crystal & space group & case & observed & method & remark & work function φ [eV] \\
\hline
(001)-oriented ordered W0.5Mo0.5 surface & #11 & d_slab = 5.1 Å & - & DFT (PBEsol) & - & 4.4 \\
WSi2 & - & (0001) film, about 9 Å thick, with Sn for the outermost Si & - & HSE06+D3(BJ)-ATM & doubtful: this k-mesh is coarse for a metal & 3.6 \\
(11-20)-oriented ordered Ga0.5In0.5N surface & #166 & d_slab = 6.3 Å & - & DFT (PBE) & - & 4.7 \\
(0001)-oriented Pb2Mo surface & #180 & d_slab = 5.0 Å & - & DFT-LDA & - & 4.1 \\
TaWN2 & P3m1 & (11-20) surface, 6.0 Å film & - & DFT-LDA & - & 4.2 \\
ordered GeTe0.75Se0.25 & - & antimony dopant on a tellurium site (Sb_Te) (site 2 of 2) in a sheet, dopant: Sb, 8.33% & - & DFT (PBEsol) & - & 4.4 \\
(001)-oriented AlNi surface & #59 & d_slab = 5.1 Å & AlNi (Pm-3m): work function 4.8 eV (single crystal, (110) face) & DFT (PBE) & - & 3.8 \\
MoFe2B4 & Immm & (001) surface, 6.3 Å film & - & r2SCAN meta-GGA & doubtful & 4.3 \\
(001)-oriented cubic ZrN surface & - & d_slab = 11.5 Å & ZrN (Fm-3m): work function 3.9 eV & rSCAN & - & 2.3 \\
BiAuAsCl & #160 & 2D slab, 3L & - & PBE+D3(BJ) & doubtful & 4.9 \\
(111)-oriented Cu3Au-type Ni3Pt surface & - & d_slab = 8.4 Å & - & DFT-LDA & - & 5.6 \\
ordered Ta0.5Nb0.5Tc & - & slab cut parallel to the (110) plane, ~9 Å thick & - & DFT (PBE) & - & 4.6 \\
K & - & slab cut parallel to the (111) plane, ~12 Å thick & - & DFT-LDA & - & 2.4 \\
VO2(B) & - & (001) surface plane, d_slab = 12.3 Å & VO2 (P21/c): work function 4.81 eV & revPBE & - & 4.5 \\
Sb4Se3Te3 & C2/m & (010) surface, 6.2 Å film & - & DFT-LDA & - & 5.0 \\
(100)-oriented CoVSi surface & #62 & d_slab = 8.9 Å & - & WC & - & 4.7 \\